At the HSE level, Rh2O3(II)-type Ga$_2$O$_3$ shows a unit-cell edge length a of 7.349 angstrom, a length of lattice vector b of 4.991 angstrom, a length of lattice vector c of 5.105 angstrom, a D$_{calc}$ of 6.648 g/cm^3, an avg. NN distance r$_{NN}$ of 1.934 angstrom and a shortest O–neighbor distance in the first coordination shell of 1.929 angstrom. Experimentally, Ga2O3 (alpha, R-3c) has a density of 6.44 g/cm³.
At the r²SCAN level, AuLaSrSTe$_2$ (Cmcm) shows a unit-cell edge length a of 4.415 angstrom, a length of lattice vector b of 14.66 angstrom, a length of lattice vector c of 10.92 angstrom, a D$_{calc}$ of 6.683 g/cm^3, an avg. NN distance r$_{NN}$ of 2.807 angstrom and a shortest Au–neighbor distance in the first coordination shell of 2.643 angstrom.
According to r²SCAN, SnHfO$_4$ (Pmmm) has a unit-cell edge length a of 3.206 angstrom, a length of lattice vector b of 6.795 angstrom, a length of lattice vector c of 6.802 angstrom, a D$_{calc}$ of 8.096 g/cm^3 and an avg. NN distance r$_{NN}$ of 2.073 angstrom.
According to r2SCAN+D3(BJ), Bi$_2$S$_2$Te (C2/m) (ε_[100] = -0.75%, uniaxial) has a unit-cell edge length a of 7.145 angstrom, a length of lattice vector b of 4.167 angstrom, a length of lattice vector c of 9.936 angstrom, a D$_{calc}$ of 7.042 g/cm^3, an avg. NN distance r$_{NN}$ of 2.837 angstrom and a shortest S–neighbor distance in the first coordination shell of 2.740 angstrom.
At the r2SCAN+rVV10 level, Ge$_2$S$_3$ (R-3) (ε_[0001] = +1%, uniaxial) shows a unit-cell edge length a of 6.082 angstrom, a length of lattice vector c of 20.05 angstrom, a D$_{calc}$ of 3.746 g/cm^3, an avg. NN distance r$_{NN}$ of 2.401 angstrom, a shortest S–neighbor distance in the first coordination shell of 2.392 angstrom and a distance from sulfur to the furthest atom in its first coordination sphere of 2.437 angstrom.
According to r2SCAN+rVV10, SnSeS4 (P2/m) (at 4 GPa) has a unit-cell edge length a of 5.529 angstrom, a length of lattice vector b of 3.581 angstrom, a length of lattice vector c of 6.115 angstrom, a D$_{calc}$ of 4.470 g/cm^3, an avg. NN distance r$_{NN}$ of 2.513 angstrom and a shortest Sn–neighbor distance in the first coordination shell of 2.541 angstrom.
At the HSE level, ordered Cd$_{0.25}$Hg$_{0.25}$Zn$_{0.5}$S (P-42m) shows a unit-cell edge length a of 5.629 angstrom, a length of lattice vector c of 5.724 angstrom, a D$_{calc}$ of 5.237 g/cm^3 and an avg. NN distance r$_{NN}$ of 2.412 angstrom.
At the r²SCAN level, MnCuZn6 (P4/mmm) shows a unit-cell edge length a of 3.961 angstrom, a length of lattice vector c of 6.892 angstrom, a D$_{calc}$ of 7.845 g/cm^3 and an avg. NN distance r$_{NN}$ of 2.609 angstrom.
According to r2SCAN+D3(BJ), AlSiS (R-3m) (4 GPa) has a unit-cell edge length a of 3.635 angstrom, a length of lattice vector c of 31.12 angstrom, a D$_{calc}$ of 2.438 g/cm^3, an avg. NN distance r$_{NN}$ of 2.293 angstrom, a shortest S–neighbor distance in the first coordination shell of 2.306 angstrom and a distance from sulfur to the furthest atom in its first coordination sphere of 2.306 angstrom.
At the r²SCAN level, Ni$_2$ReTi$_3$ (P4/mmm) shows a unit-cell edge length a of 3.091 angstrom, a length of lattice vector c of 8.769 angstrom, a D$_{calc}$ of 8.861 g/cm^3 and an avg. NN distance r$_{NN}$ of 2.612 angstrom.
At the r²SCAN level, Ag$_3$Pd$_5$ (Cmmm) (ε_[010] = +0.8%, uniaxial) shows a unit-cell edge length a of 7.850 angstrom, a length of lattice vector b of 8.152 angstrom, a length of lattice vector c of 3.936 angstrom, a D$_{calc}$ of 11.28 g/cm^3, an avg. NN distance r$_{NN}$ of 2.778 angstrom and a shortest Ag–neighbor distance in the first coordination shell of 2.774 angstrom.
According to r²SCAN, ordered ReSTe$_{0.75}$Se$_{0.25}$ (R3m) has a unit-cell edge length a of 7.042 angstrom, a length of lattice vector c of 17.62 angstrom, a D$_{calc}$ of 8.786 g/cm^3, an avg. NN distance r$_{NN}$ of 2.473 angstrom, a shortest Te–neighbor distance in the first coordination shell of 2.803 angstrom and a distance from tellurium to the furthest atom in its first coordination sphere of 2.805 angstrom.
At the GGA-PBEsol level, CuBOSe (Cc) (6 GPa) shows a unit-cell edge length a of 6.636 angstrom, a length of lattice vector b of 8.237 angstrom, a length of lattice vector c of 4.224 angstrom, a D$_{calc}$ of 5.935 g/cm^3, an avg. NN distance r$_{NN}$ of 1.784 angstrom and a shortest B–neighbor distance in the first coordination shell of 1.407 angstrom.
At the r²SCAN level, In$_3$N$_2$As (P3m1) shows a unit-cell edge length a of 3.742 angstrom, a length of lattice vector c of 9.540 angstrom, a D$_{calc}$ of 6.422 g/cm^3 and an avg. NN distance r$_{NN}$ of 2.239 angstrom.
According to HSE, cubic double perovskite WZnBa$_2$O$_6$ has a unit-cell edge length a of 8.120 angstrom, a D$_{calc}$ of 7.689 g/cm^3, an avg. NN distance r$_{NN}$ of 2.131 angstrom, a shortest O–neighbor distance in the first coordination shell of 1.918 angstrom and a distance from oxygen to the furthest atom in its first coordination sphere of 2.142 angstrom. As measured, it has a = 8.118 Å (diffraction).
According to r²SCAN, Sn$_3$AgAu$_4$ (Pmm2) (ε_[001] = +1%, uniaxial) has a unit-cell edge length a of 4.289 angstrom, a length of lattice vector b of 5.646 angstrom, a length of lattice vector c of 7.349 angstrom, a D$_{calc}$ of 11.68 g/cm^3, an avg. NN distance r$_{NN}$ of 2.810 angstrom and a shortest Ag–neighbor distance in the first coordination shell of 2.830 angstrom.